First-principles data

ordered InSb0.25P0.75 in P-43m was studied in PBE, where its mean atomic volume equals 29.2 A^3/atom.
Within r2SCAN+D3(BJ), HgCl in I4/mmm is found to have a mean atomic volume of 27.2 A^3/atom. Experimentally, HgCl (I4/mmm) has a volume of 27.35 Å³/atom (diffraction).
Within PBE, Mn2P in P-62m (no spin) is found to have a mean atomic volume of 11.1 A^3/atom. Measurements on Mn2P (P-62m) find a volume of 12.26 Å³/atom (diffraction).
Within rev-vdW-DF2, ZrTaSnSe6 in P3m1 is found to have a mean atomic volume of 24.4 A^3/atom.